1. tetragonal U3Si: LAK unit-cell parameter a 6.287 angstrom, c lattice constant 8.731 angstrom [measured: a = 6.03, c = 8.696 Å (δ, tetragonal)]
2. monazite-type CrSrO4: BLYP unit-cell parameter a 6.929 angstrom, unit-cell edge length b 7.566 angstrom, c lattice constant 8.779 angstrom, lattice parameter β 126.14 degrees [measured: a = 7.065, b = 7.376, c = 6.741 Å (monazite-type, P21/n setting, powder XRD, on the paper's own axes)]
3. monoclinic SnGa4S7 (Pc): r2SCAN unit-cell parameter a 7.310 angstrom, unit-cell edge length b 6.420 angstrom, c lattice constant 12.515 angstrom, lattice parameter β 106.36 degrees [measured: a = 7.269, b = 6.361, c = 12.408 Å (293 K, X-ray diffraction, on the paper's own axes)]
4. B20 RuGe: MS2 unit-cell parameter a 4.820 angstrom [measured: a = 4.846 Å (FeSi type, x-ray diffraction)]
5. tetragonal ZnNa2Ge2Se6 (I4/mcm): revPBE+D3 unit-cell parameter a 7.569 angstrom, c lattice constant 18.557 angstrom [measured: a = 7.757, c = 18.734 Å (293 K, diffraction)]
6. orthorhombic Sr4V2O21Se6 (Fdd2): RPBE (remark: it relaxed far from the starting structure) unit-cell parameter a 12.468 angstrom, unit-cell edge length b 27.026 angstrom, c lattice constant 13.755 angstrom [measured: a = 12.158, b = 25.161, c = 12.859 Å (296 K, diffraction, on the paper's own axes)]
7. tetragonal KO2: BEEF-vdW unit-cell parameter a 4.018 angstrom, c lattice constant 6.934 angstrom [measured: a = 4.033, c = 6.699 Å (X-ray diffraction)]
8. antifluorite K2O: optB88-vdW unit-cell parameter a 6.369 angstrom [measured: a = 6.449 Å (antifluorite)]
9. gamma-CuI: PBE unit-cell parameter a 6.079 angstrom [measured: a = 6.05 Å (zincblende, 298 K)]
10. Cs2SnI6 (Fm-3m): LAK unit-cell parameter a 11.860 angstrom [measured: a = 11.628 Å (cubic vacancy-ordered perovskite, powder XRD)]
11. InTi2C MAX phase: AM05 unit-cell parameter a 3.104 angstrom, c lattice constant 14.039 angstrom [measured: a = 3.133, c = 14.1 Å (211 MAX phase, hexagonal, powder, 300 K, synchrotron XRD)]
12. cubic Laves phase Al2Yb: r2SCAN unit-cell parameter a 7.826 angstrom [measured: a = 7.88 Å (MgCu2 type (C15))]